KF in Fm-3m was studied in DFT (PBEsol) (remark: without LO-TO splitting), where its maximum zone-center phonon frequency (no LO-TO splitting) equals 183 1/cm. In experiments on it, the highest zone-centre phonon is 185.8 cm⁻¹. scheelite-type CaMoO4 in I41/a was studied in DFT (PBEsol) (remark: without LO-TO splitting), where its maximum zone-center phonon frequency (no LO-TO splitting) equals 873 1/cm. In the lab, it shows a highest zone-centre phonon of 877 cm⁻¹ (Raman spectroscopy). antifluorite Li2Te was studied in DFT (PBEsol) (remark: without LO-TO splitting), where its maximum zone-center phonon frequency (no LO-TO splitting) equals 305 1/cm. δ-TiN (-3.6% [110] uniaxial strain, lateral dimensions fixed) was studied in DFT (r2SCAN) (remark: without LO-TO splitting), where its maximum zone-center phonon frequency (no LO-TO splitting) equals 584 1/cm. Within DFT (PBEsol), intermetallic TiCuAl in F-43m (remark: without LO-TO splitting) is found to have a maximum zone-center phonon frequency (no LO-TO splitting) of 315 1/cm. Within DFT (PBEsol), ordered AlAs0.5Sb0.5 in P-4m2 (remark: without LO-TO splitting) is found to have a maximum zone-center phonon frequency (no LO-TO splitting) of 356 1/cm. lanthanum rhodium silicide (LaRh2Si2) in I4/mmm was studied in PET-OMAD-S (machine-learned potential) (remark: without LO-TO splitting), where its maximum zone-center phonon frequency (no LO-TO splitting) equals 351 1/cm. cubic TiC (shear strain of +1.12% between the [110] and [001] directions) was studied in GFN1-xTB (tight binding) (remark: without LO-TO splitting), where its maximum zone-center phonon frequency (no LO-TO splitting) equals 380 1/cm. Within PET-OMAD-S (machine-learned potential), yttrium aluminum nitride (YAlN2) in P3m1 (external pressure of 3 GPa) (remark: without LO-TO splitting) is found to have a maximum zone-center phonon frequency (no LO-TO splitting) of 717 1/cm. Within DFT (PBEsol), rhombohedral YOF (external pressure of 5 GPa) (remark: without LO-TO splitting) is found to have a maximum zone-center phonon frequency (no LO-TO splitting) of 500 1/cm. intermetallic RhPtCuAl3 in P4mm was studied in DFT (PBEsol) (remark: without LO-TO splitting), where its maximum zone-center phonon frequency (no LO-TO splitting) equals 352 1/cm. magnesium cadmium telluride (MgCd2Te3) in P3m1 was studied in DFT (PBEsol) (remark: without LO-TO splitting), where its maximum zone-center phonon frequency (no LO-TO splitting) equals 256 1/cm. ordered Ta0.5Nb0.5W in P4/mmm was studied in MACE-MPA-0 (machine-learned potential) (remark: without LO-TO splitting), where its maximum zone-center phonon frequency (no LO-TO splitting) equals 221 1/cm. Within DFT (PBEsol), SrCu2Si2 in I4/mmm (remark: without LO-TO splitting) is found to have a maximum zone-center phonon frequency (no LO-TO splitting) of 346 1/cm. cubic CdTe ((001) plane strained biaxially by +1%) was studied in DFT (PBEsol) (remark: without LO-TO splitting), where its maximum zone-center phonon frequency (no LO-TO splitting) equals 141 1/cm. Experimentally, unstrained CdTe (F-43m) has a highest zone-centre phonon of 141 cm⁻¹ (Raman scattering). Within PET-MAD-S 1.6 (machine-learned potential), L12 ScPt3 in Pm-3m (+4.5% uniaxial strain along [001], other dimensions held) (remark: without LO-TO splitting) is found to have a maximum zone-center phonon frequency (no LO-TO splitting) of 190 1/cm. half-Heusler TaFeSb was studied in PET-OMat-S+D3(BJ) (machine-learned potential) (remark: without LO-TO splitting), where its maximum zone-center phonon frequency (no LO-TO splitting) equals 276 1/cm. Within PET-OMat-S (machine-learned potential), zirconium tungsten carbide (ZrWC) in P3m1 (remark: without LO-TO splitting) is found to have a maximum zone-center phonon frequency (no LO-TO splitting) of 610 1/cm. Within DFT (PBEsol), half-Heusler LiInSn in F-43m (remark: without LO-TO splitting) is found to have a maximum zone-center phonon frequency (no LO-TO splitting) of 224 1/cm. Within DFT (PBEsol), intermetallic Ni3SnIn2 in P-6m2 (remark: without LO-TO splitting) is found to have a maximum zone-center phonon frequency (no LO-TO splitting) of 253 1/cm. niobium titanium nitride (NbTiN2) in P4/nmm was studied in PET-MAD-S 1.6 (machine-learned potential) (remark: without LO-TO splitting), where its maximum zone-center phonon frequency (no LO-TO splitting) equals 570 1/cm. Within DFT (PBEsol), alpha-quartz SiO2 ((0001) plane strained biaxially by -1.2%) (remark: without LO-TO splitting) is found to have a maximum zone-center phonon frequency (no LO-TO splitting) of 1137 1/cm. Experimentally, unstrained SiO2 (P3221) has a highest zone-centre phonon of 1157 cm⁻¹ (1.5 K, infrared reflectivity fit). CsCl-type CoAl (under uniaxial strain of +0.75% in the [110] direction) was studied in BLYP (remark: without LO-TO splitting), where its maximum zone-center phonon frequency (no LO-TO splitting) equals 296 1/cm. Within DFT (PBE), Lu in P63/mmc (remark: without LO-TO splitting) is found to have a maximum zone-center phonon frequency (no LO-TO splitting) of 125 1/cm. intermetallic LiPdAl2 in Fm-3m was studied in PET-OMAD-S (machine-learned potential) (remark: without LO-TO splitting), where its maximum zone-center phonon frequency (no LO-TO splitting) equals 421 1/cm. CaF2 in Fm-3m (at 8 GPa) was studied in DFT (PBEsol) (remark: without LO-TO splitting), where its maximum zone-center phonon frequency (no LO-TO splitting) equals 361 1/cm. In the lab, CaF2 (fluorite, Fm-3m) at ambient pressure shows a highest zone-centre phonon of 320 cm⁻¹ (Raman spectroscopy). Within MACE-MPA-0 (machine-learned potential), RuO2 in P42/mnm (remark: without LO-TO splitting) is found to have a maximum zone-center phonon frequency (no LO-TO splitting) of 571 1/cm. Experiment gives it a highest zone-centre phonon of 715 cm⁻¹ (rutile, B2g, highest of Raman-active modes only, Raman scattering). full-Heusler HfPd2In was studied in PET-OMAD-S (machine-learned potential) (remark: without LO-TO splitting), where its maximum zone-center phonon frequency (no LO-TO splitting) equals 155 1/cm. Within DFT (PBEsol), halite (NaCl) (under uniaxial strain of +0.8% in the [110] direction) (remark: without LO-TO splitting) is found to have a maximum zone-center phonon frequency (no LO-TO splitting) of 173 1/cm. In the lab, NaCl (Fm-3m) shows a highest zone-centre phonon of 164 cm⁻¹ (film, far-infrared transmission). Within DFT (PBE), intermetallic TiWRuAl in F-43m (remark: without LO-TO splitting) is found to have a maximum zone-center phonon frequency (no LO-TO splitting) of 320 1/cm. Within DFT (PBEsol), RbSnAs in P63mc (remark: without LO-TO splitting) is found to have a maximum zone-center phonon frequency (no LO-TO splitting) of 211 1/cm. Within MACE-MPA-0 (machine-learned potential), NaTl-type LiGa ((001) plane strained biaxially by -3%) (remark: without LO-TO splitting) is found to have a maximum zone-center phonon frequency (no LO-TO splitting) of 347 1/cm.